DFT results

monoclinic PPa6S5 (C2/m); r²SCAN; volume per atom 21.1 Å³ per atom
orthorhombic AlAu3La3Mg2 (Amm2); r²SCAN; volume per atom 24.7 Å³ per atom
tetragonal AmLaO6Ra2 (I4/m); r²SCAN; volume per atom 17.9 Å³ per atom
monoclinic NiPt5Sc4 (C2/m); r²SCAN; volume per atom 17.3 Å³ per atom
trigonal Cs3HI2 (P-3m1); r2SCAN+rVV10; volume per atom 47.3 Å³ per atom
tetragonal AgCl4Na3 (I4/mmm); r²SCAN; volume per atom 21.8 Å³ per atom
tetragonal In2Pd9Y (P4/mmm); r²SCAN; volume per atom 16.4 Å³ per atom
Ca2AgNpO6 (C2/m); r²SCAN; volume per atom 14.5 Å³ per atom
cubic F6GaK2Li (Fm-3m); r²SCAN; volume per atom 12.4 Å³ per atom
tetragonal tricopper silicide (I4/mmm); r²SCAN; volume per atom 11.6 Å³ per atom
orthorhombic CaCoGa2 (Cmcm); r²SCAN; volume per atom 18.1 Å³ per atom
C16H8F4N2S2 (P21/c); r2SCAN+rVV10; volume per atom 11.1 Å³ per atom
MgNb2Se4 (C2/m); r²SCAN; volume per atom 20.9 Å³ per atom
V2FeRh3 (Cmmm); r²SCAN; volume per atom 13.3 Å³ per atom
morinite (NaCa2Al2(PO4)2(OH)F4·2H2O); r²SCAN; volume per atom 9.8 Å³ per atom; vs measured: volume = 9.82 Å³/atom (diffraction)
aluminate sodalite Al6Ca4O12Te; r²SCAN; volume per atom 16.7 Å³ per atom
monoclinic Pd2Sc2Si (C2/c); r²SCAN; volume per atom 17.3 Å³ per atom
monoclinic CeO6PuSr2 (P21/c); r²SCAN; volume per atom 15.8 Å³ per atom
rhombohedral Fe9NbTi2 (R-3m); r²SCAN; volume per atom 13.2 Å³ per atom
tetragonal O4PaPu (I41/amd); r²SCAN; volume per atom 13.4 Å³ per atom
orthorhombic FeIn2La (Cmcm); r²SCAN; volume per atom 24.0 Å³ per atom
monoclinic CGeKO7P (P21); r²SCAN; volume per atom 12.8 Å³ per atom
orthorhombic Pd2Pt3Zn3 (Immm); r²SCAN; volume per atom 14.4 Å³ per atom
hexagonal Gd10O3Si8 (P6/mmm); r²SCAN; volume per atom 20.2 Å³ per atom
Li2Sc2ZrSe6 (C2/m); r²SCAN; volume per atom 22.6 Å³ per atom
Gd3AgGeS7 (P63); r²SCAN; volume per atom 21.3 Å³ per atom
monoclinic Pd4Sn3Sr4 (C2/c); r²SCAN; volume per atom 25.8 Å³ per atom
cubic AlMnPtRu (F-43m); r²SCAN; volume per atom 13.9 Å³ per atom
tetragonal HfMg5Pd4 (P4/mmm); r²SCAN; volume per atom 16.9 Å³ per atom
cubic O6RhScSr2 (Fm-3m); r²SCAN; volume per atom 12.7 Å³ per atom
tetragonal Cu9Ga2Ge (P4/mmm); r²SCAN; volume per atom 12.2 Å³ per atom
rhombohedral BaCaTe2 (R3m); r2SCAN+rVV10; volume per atom 37.2 Å³ per atom